Computed values

Mo2SSe3 (P21/m), sheet, 1 layer
functional: HSE06@PBE
remark: doubtful
electron affinity: 3.2 eV

TaNO (C2/m), (001) surface, 12.8 Å film
functional: rev-vdW-DF2
electron affinity: 4.6 eV

rhombohedral WSSe (R3m), sheet, 1 layer
functional: DFT (LDA)
remark: doubtful
electron affinity: 3.5 eV

SnSiS2Se2, sheet
functional: vdW-DF-C09
remark: doubtful
electron affinity: 5.7 eV

AgCl, (001) film, about 11 Å thick, with Na for the outermost Ag
functional: DFT-PBEsol
electron affinity: 2.9 eV

wurtzite MgSe (P63mc), (10-10) surface, 14.6 Å film
functional: DFT-PBEsol
electron affinity: 3.7 eV

monoclinic InScO<sub>3</sub>(001) slab (C2/m), 13.1 Å film
functional: AM05
electron affinity: 3.6 eV

ScInN2, (11-20) film, about 7 Å thick, with Ga for the outermost Sc
functional: RPBE
electron affinity: 4.1 eV

Hf<sub>2</sub>ZrSe<sub>6</sub>, sheet
functional: DFT-PBEsol
electron affinity: 5.1 eV

Pd<sub>2</sub>Pt<sub>2</sub>Te<sub>3</sub>SeS<sub>4</sub>, sheet
functional: DFT-PBEsol
remark: doubtful
electron affinity: 3.9 eV

HfZr2TiSe8 (P2/m), sheet, 1 layer
functional: DFT (LDA)
electron affinity: 5.6 eV

cubic SnS<sub>2</sub>(001) slab (Fd-3m), 5.3 Å film
functional: HSE06@PBE
electron affinity: 4.6 eV
expt.: SnS2 (2H polytype, hexagonal layered, P-3m1): electron affinity 4.16 eV (single crystal, (001) face, 300 K, IPES and XPS secondary electron cut-off)